DFT results

| Compound | Symmetry | System | Functional | Remark | Result | experiment |
|---|---|---|---|---|---|---|
| In2MnGeTe5 | P3m1 | - | rev-vdW-DF2 | - | total magnetic moment per atom 0.47 Bohr magnetons per atom | - |
| Pb3SeTe2 | P3m1 | - | PET-OMAD-S (machine-learned potential) | - | V/N 41.0 A^3/atom | - |
| ordered KTa0.5Nb0.5O3 | Pm | - | DFT (LDA) | doubtful: it includes the strain energy of another functional's geometry | E_form -3.06 eV per atom | - |
| ordered Ga0.125Al0.875As0.5Sb0.5 | Cm | +3% equibiaxial strain in (100), other strain components zero | HSE06@PBE | - | calculated E_g 0.92 eV | - |
| HfZrAs3Se | P4mm | - | DFT (LDA) | - | V/N 18.4 A^3/atom | - |
| CuAl2-type Ta2Ni | - | - | TPSS | - | near-Fermi-level density of states (DOS, window half-width ≈ 0.2 eV) 0.983 states/eV per atom | - |
| Si5Ge7 | Cm | - | MACE-MPA-0 (machine-learned potential) | without LO-TO splitting | maximum zone-center phonon frequency (no LO-TO splitting) 416 cm^-1 | - |
| delafossite CuTaN2 | R-3m | -2% [1-100] uniaxial strain | DFT-PBE | - | V/N 12.5 A^3/atom | unstrained CuTaN2 (R-3m): volume = 12.38 Å³/atom (293 K, diffraction) |